crystal; symmetry; functional; remark; formation enthalpy [eV/atom]; observed
MnZnTi2O6; R3, No. 146; DFT-PBEsol; doubtful: it includes the strain energy of another functional's geometry; -2.41; -
1T-CrTe2; P-3m1, No. 164; rev-vdW-DF2; -; -0.15; -
TiSiO4; P-421m, No. 113; DFT-PBE; -; -2.76; -
Y4AsO4Cl; P2/m, No. 10; DFT-PBE; -; -3.01; -
K6BiAs; P4/mmm, No. 123; DFT-PBE; -; -0.31; -
MgCdZn4O6; P3m1, No. 156; DFT-PBEsol; doubtful: it includes the strain energy of another functional's geometry; -1.63; -
LaScAl2N4; R-3m, No. 166; DFT-PBEsol; -; -1.29; -
Bi8Te9; R-3m; DFT (LDA); doubtful: it includes the strain energy of another functional's geometry; -0.19; formation enthalpy -286.9 kJ/mol, or -0.1749 eV/atom (powder, 298 K, EMF of concentration cells)
LuIn2N3; Immm, No. 71; MACE-MPA-0 (machine-learned potential); -; -0.51; -
Y3AlN4; R-3m, No. 166; MACE-MPA-0 (machine-learned potential); -; -1.47; -
Sn2CSi5; Cmm2, No. 35; DFT-PBE; -; 0.38; -
SrC2N2S2; C2/c, No. 15; DFT-PBEsol; -; -0.47; -
Mg2Cd2CaZnS6; Cm; DFT-r2SCAN; -; -1.33; -
LiHgMnF6; C2/c; PBE+U; -; -2.54; -
Tb3Co5Si; Imma, No. 74; DFT-PBE; -; -0.22; -
W2Mo2S7Se; Cm, No. 8; rev-vdW-DF2; doubtful: it includes the strain energy of another functional's geometry; -0.98; -
Rb2VGe3O9; P63/m, No. 176; PBE+U; -; -2.22; -
AuAg4; Ccce; DFT-r2SCAN; -; 0.16; -
zinc-blende BN; -; MS2; doubtful: it includes the strain energy of another functional's geometry; -1.30; formation enthalpy -266.8 kJ/mol (cubic (c-BN), 298 K, fluorine combustion calorimetry)
Fe6AuSn4; R-3m, No. 166; PET-OMat-S (machine-learned potential); -; 0.15; -
PbTiO4; Cmmm; SevenNet-0+D3(BJ) (machine-learned potential); -; -1.96; -
Na2ZnSnO4; P1, No. 1; DFT (LDA); -; -1.82; -
Si3CO8; Cmmm, No. 65; SevenNet-l3i5 (machine-learned potential); doubtful: it relaxed to a cell whose proportions differ from the given one's by over 8%; -1.70; -
NaAuTe; P63/mmc, No. 194; DFT-PBE; -; -0.54; -